First-principles data

Task: estimate the BLYP result for Pb substituting for In in InAl4AsSb4 (R3m) (1 in 4) (remark: doubtful: it includes the strain energy of another functional's geometry).
Answer: energy of substitution 0.91 eV

Q: What does SOGGA give for the (010) surface of Sr2AuCu (P21/m) (8.9 Å film) (remark: doubtful: it includes the strain energy of another functional's geometry)?
A: The E_surf is 0.70 J/m².

Task: estimate the r²SCAN+D3(BJ)-ATM result for an Au-on-Zn substitution (4-fold site) in Zn2VO4 (Imma) (1 in 8).
Answer: calculated E_gap (HOMO-LUMO) 0.000 eV

Task: estimate the DFT-PBEsol result for the (110) surface of NiAgAl2 (P4/mmm) (12.3 Å film).
Answer: E_surf 1.36 J/m²

Task: estimate the HSE06+D3(BJ) result for a 2D slab of TaSe2 (R-3m) (1 layer).
Answer: work function 4.71 eV
Experiment gives TaSe2 (P63/mmc) a work function of 5.5 eV (film, 4 layers, in-situ ultraviolet photoemission).

Task: estimate the SCAN+rVV10 result for Ga3NP2 (I-4m2).
Answer: calculated band gap E_g 0.53 eV

Task: estimate the SevenNet-l3i5 (machine-learned potential) result for a neutral As antisite on the P site (site 1 of 2) in ordered AlP0.75As0.25 (Pmm2) (32-atom cell, from the pure elements).
Answer: defect formation enthalpy ΔH_f 0.28 eV

Q: What does DFT-HSE06 give for the (100) surface of YFe4Ge2 (P42/mnm) (10.7 Å film)?
A: The N(E) within ~0.2 eV of E_F is 0.418 states/eV per atom, the spin polarisation in the vicinity of the Fermi level is -17.55 % and the largest atomic spin magnetic moment is 3.099 μ_B.

Task: estimate the DFT-r2SCAN result for a neutral Sc-on-In antisite in ScPd2In2 (P-3m1) (30-atom cell, from the pure elements).
Answer: defect formation enthalpy ΔH_f -0.16 eV

Task: estimate the DFT-PBEsol result for Zr2MoGe2 (P4/mbm).
Answer: formation energy -0.75 eV per atom

Task: estimate the DFT-r2SCAN result for a neutral Cl monovacancy in Ag2PbMnCl6 (R-3) (30-atom cell).
Answer: average outward relaxation of the first-neighbor shell around the defect -0.456 angstrom and displacement d_max of the most displaced host atom 1.351 angstrom

Q: What does r²SCAN+rVV10 give for an Ag-on-Au substitution in Y3AuZn2 (P-3m1) (1 in 6)?
A: The energy of substitution is 1.18 eV.

Task: estimate the DFT (LDA) result for the (100) surface of Rb3O4F (I4/mmm) (10.1 Å film).
Answer: N(E) within ~0.2 eV of E_F 1.438 states/eV per atom

Task: estimate the HSEsol result for the (11-20) surface of PdNiCu2 (R-3m) (7.8 Å film).
Answer: N(E) within ~0.2 eV of E_F 0.229 states/eV per atom, spin polarisation in the vicinity of the Fermi level 9.48 % and largest atomic spin magnetic moment 0.958 μ_B

Q: What does DFT-r2SCAN give for the (110) surface of MgHfNiCu (F-43m) (8.8 Å film)?
A: The calculated band gap E_g is 0.00 eV.

Task: estimate the DFT-r2SCAN result for a Ge-on-O substitution in zircon GdVO4 (1 in 24).
Answer: cell spin magnetic moment 44 μ_B and largest atomic spin magnetic moment 6.939 μ_B